According to TM, NiCuAl2 in P4/mmm (-1% biaxial strain in the (001) plane) has an average DOS within approximately ±0.2 eV of the Fermi level of 0.229 states/eV per atom, an average v<sub>F</sub> of 8.802 10⁵ m/s, an E<sub>strained</sub> − E<sub>unstrained</sub> of 0.927 meV per atom and a direction-averaged in-plane stress σ<sub>ip</sub> (positive for tension) of -1.419 GPa.
At the r2SCAN meta-GGA level, AsGaInN in Cm shows an average DOS within approximately ±0.2 eV of the Fermi level of 0.058 states/eV per atom.
According to optB86b-vdW, IrCu4Ag in P3m1 has an average DOS within approximately ±0.2 eV of the Fermi level of 0.540 states/eV per atom.
At the AM05 level, CrN<sub>2</sub>W in Pmm2 (-1.6% (001) biaxial strain) shows an average DOS within approximately ±0.2 eV of the Fermi level of 0.606 states/eV per atom and an average v<sub>F</sub> of 3.372 10⁵ m/s.
According to DFT (PBEsol), Ge<sub>2</sub>U in Cmmm (+4.5% biaxial strain in (100), no Poisson relaxation) has an average DOS within approximately ±0.2 eV of the Fermi level of 1.845 states/eV per atom, a spin polarization ratio near the Fermi energy of 64.91 %, a largest local magnetic moment (spin contribution) of 1.643 Bohr magnetons, an E<sub>strained</sub> − E<sub>unstrained</sub> of 46.00 meV per atom and a direction-averaged in-plane stress σ<sub>ip</sub> (positive for tension) of 7.645 GPa. In experiments on unstrained Ge2U (orthorhombic, Cmmm), the ordered moment is 1.4 μB (for U, quoted from earlier experiment).
According to optB86b-vdW+U, Cl<sub>3</sub>Cr in Pm-3m has an average DOS within approximately ±0.2 eV of the Fermi level of 1.175 states/eV per atom, an average v<sub>F</sub> of 1.843 10⁵ m/s, a spin polarization ratio near the Fermi energy of 92.49 % and a largest local magnetic moment (spin contribution) of 4.198 Bohr magnetons. Experiment gives Cl3Cr (R-3) an ordered moment of 2.86 μB (for Cr, at 5.5 K, by neutron diffraction, on a single crystal).
At the HSE06 hybrid DFT level, Ni<sub>2</sub>PdSi<sub>2</sub> in I4/mmm shows an average DOS within approximately ±0.2 eV of the Fermi level of 0.425 states/eV per atom.
At the DFT-LDA level, CoRu<sub>4</sub> in Immm shows an average DOS within approximately ±0.2 eV of the Fermi level of 1.133 states/eV per atom.